Calculated properties

Task: estimate the GW (G₀W₀@PBE) result for SrTiO3 (space group Amm2) (at a pressure of 1.5 GPa).
Answer: calculated direct band gap 3.729 eV
When SrTiO3 (Pm-3m) at ambient pressure is measured, the smallest direct gap is 3.85 eV (spectroscopic ellipsometry at room temperature).

Task: estimate the BLYP result for NaLiAs2F12 (space group R-3m) (at a pressure of 6 GPa).
Answer: calculated direct band gap 5.076 eV

Q: What does PBEsol+D3 give for SiO2 (space group C2/c) (remark: doubtful: it relaxed to a cell whose proportions differ from the given one's by over 8%)?
A: The calculated direct band gap is 6.151 eV.
As measured, SiO2 (P42/mnm) has an optical gap of 8.75 eV (single crystal, 290 K, optical absorption threshold).

Task: estimate the HSE03 result for LaSc2S4I (space group P4/mmm) (-3% uniaxial deformation along [100], cell otherwise fixed).
Answer: calculated direct band gap 1.280 eV

Task: estimate the PBE0 result for scheelite LuVO4.
Answer: calculated direct band gap 4.884 eV
In the lab, LuVO4 (I41/amd) shows a band gap of 3.8 eV (single crystal).

Task: estimate the GGA-PBE result for Pb2SnTiO6 (space group Pmm2).
Answer: calculated direct band gap 2.204 eV

Task: estimate the HSE06@PBE result for W2MoO9 (space group Cmmm) (+2.4% biaxial strain in the (001) plane).
Answer: calculated direct band gap 2.359 eV

Q: What does PBE0 give for wurtzite CdO?
A: The calculated direct band gap is 1.790 eV.
In experiments on CdO (Fm-3m), the smallest direct gap is 2.26 eV (polycrystal, optical, degenerate n-type, annealed at 900 C, Burstein-shifted, photocurrent spectroscopy).

Task: estimate the HSE06@PBE result for Pb6SeTe5 (space group C2/m) ((100)-plane biaxial strain: +2.4%, cell clamped out of plane).
Answer: calculated direct band gap 1.160 eV

Task: estimate the GW (G₀W₀@PBEsol) result for YGaAs2 (space group P3m1) (at a pressure of 4 GPa).
Answer: calculated direct band gap 1.182 eV

Task: estimate the LAK result for HLuO2 (space group Pa-3) (on the lattice of HInO2).
Answer: calculated direct band gap 5.780 eV

Q: What does PBE0 give for Sc2LaAlO6 (space group R3) (on the lattice of Sc2InAlO6)?
A: The calculated direct band gap is 6.971 eV.